FeCoPdNi (P4mm) by DFT-LDA → electronic DOS in a window of about ±0.2 eV centered on the Fermi energy 1.051 states/eV per atom, spin polarisation in the vicinity of the Fermi level -65.27 %, largest local magnetic moment (spin contribution) 2.677 Bohr magnetons
tetragonal Ta₃NbC₄ (I4/mmm), uniaxial [100] strain of -1.5% by GGA-PBEsol → electronic DOS in a window of about ±0.2 eV centered on the Fermi energy 0.312 states/eV per atom, energy relative to the unstrained structure 6.699 meV/atom, uniaxial normal stress (compression negative) -12.60 GPa
Sn2SSe (R-3m) by GGA-PBEsol → E_form -0.45 eV per atom
GdPtHgMg (F-43m), at 4.5 GPa by PBEsol+U → net spin moment 1.81 μB/atom
L10 TiGa by GGA-PBEsol → softest optical mode frequency at q = 0 (negative if unstable) 202.4 cm-1
hexagonal Pt₆GeSi₂ (P6̄) by GGA-PBE → E_form -0.53 eV per atom
rhombohedral YAlO₃ (R3̄c) by GGA-PBEsol → mean atomic volume 10.0 Å^3/atom [expt.: YAlO3 (P63/mmc): volume = 12.34 Å³/atom (diffraction)]
cubic Ni₄N, (110) in-plane biaxial strain of -0.5% by GGA-PBEsol → calculated density 8.342 g/cm3, avg. NN distance rNN 1.985 angstrom, min. Ni–1NN distance 1.829 angstrom, maximum first-shell Ni–neighbour separation r_max 2.616 angstrom, out-of-plane strain normal to (110) 0.591 %
Re₂VS₄Se₂, nanosheet by GGA-PBEsol → E_form -0.62 eV per atom
WO3 (P4/nmm) by r²SCAN → mean atomic volume 14.0 Å^3/atom [expt.: volume = 13.83 Å³/atom (diffraction)]
orthorhombic Cd₂ZnTe₃ (Imm2), uniaxial [001] strain of -0.75% by GGA-PBEsol → maximum first-shell Zn–neighbour separation r_max 2.659 angstrom, mean transverse strain ε_trans 0.296 %
tetragonal Na₂CaNI (P4/mmm) by GGA-PBE → unit cell dimension a 4.960 angstrom, c-axis lattice parameter 4.739 angstrom, calculated density 3.232 g/cm3, avg. NN distance rNN 2.626 angstrom
cubic Co (Fm3̄m) by LDA (VWN) → electronic density of states at the Fermi level N(EF) 1.207 states/eV per atom, mean magnitude of the group velocity on the Fermi surface 3.703 10⁵ m/s, spin polarisation in the vicinity of the Fermi level -73.77 %, largest local magnetic moment (spin contribution) 1.596 Bohr magnetons [expt.: Co (cubic close-packed (fcc), nanocrystalline, Fm-3m): ordered moment = 1.8 μB (film, 21.6 nm, for Co, 300 K, SQUID magnetometry)]
rhombohedral CdZnSn₂O₆ (R3), (0001) in-plane biaxial strain of +1% by PBE0@PBE → calculated energy gap 3.25 eV
SnPtS₂Se₂, nanosheet by HSE → ionization energy 6.11 eV
tetragonal Cu₂HgSiSe₄ (I4̄), (001) in-plane biaxial strain of -0.8% by GGA-PBE → unit cell dimension a 5.666 angstrom, c-axis lattice parameter 11.59 angstrom, calculated density 5.998 g/cm3, avg. NN distance rNN 2.411 angstrom, min. Si–1NN distance 2.342 angstrom, maximum first-shell Si–neighbour separation r_max 2.342 angstrom [expt.: unstrained Cu2HgSiSe4 (wurtz-stannite, Pmn21): density = 6.248 g/cm³ (300 K, X-ray)]